Simulation summary

According to optB88-vdW, SeTe3VW (#156) has a magnetization M of 0.14 Bohr magnetons per atom.
According to GGA-PBEsol, ordered Ge0.5625Si0.4375 (#6) (-1.2% equibiaxial strain in (100)) has an E(ε) − E(0) of 3.650 meV/atom and a mean biaxial stress (tension positive) of -2.246 GPa.
According to PET-MAD-S 1.6+D3(BJ) (machine-learned potential), Ga2N7Sc3Y2 (#44) (remark: without LO-TO splitting) has a top zone-centre optical mode of 689 cm^-1.
According to WC, LaO4Ta (#65) has a mean atomic volume of 14.7 A^3/atom. As measured, LaO4Ta (Cmc21) has a volume of 13.61 Å³/atom (diffraction).
At the LDA level, BiBr6Cs2Li (#123) shows a computed energy gap of 0.59 eV.
At the LDA level, Ba2O6SnZr (#123) (+1% axial strain along [100] at fixed cross-section) shows a computed minimum direct energy gap of 2.421 eV. In experiments on unstrained BaZr0.5Sn0.5O3 (alloy, Pm-3m), the band gap is 4.2 eV (UV-vis diffuse reflectance at room temperature).
According to PBE+D3(BJ), NbSe2 (#194) has a ρ of 6.523 g/cm^3, an average nearest-neighbor distance of 2.595 Å, an a-axis lattice constant of 3.424 Å, a length of lattice vector c of 12.58 Å and a mean distance d_avg of the 6 nearest atoms from the Nb site of 2.595 Å. Measurements on it find a density of 6.28 g/cm³ and a = 3.44 Å (2H (C27)).
According to GGA-PBE, Sn3Ge4Si3 (Cm) has an a-axis lattice constant of 13.88 Å, a lattice parameter b of 4.205 Å, a length of lattice vector c of 10.29 Å, a ρ of 4.636 g/cm^3, an average nearest-neighbor distance of 2.523 Å and a cell angle beta (conventional cell) of 119.4 °.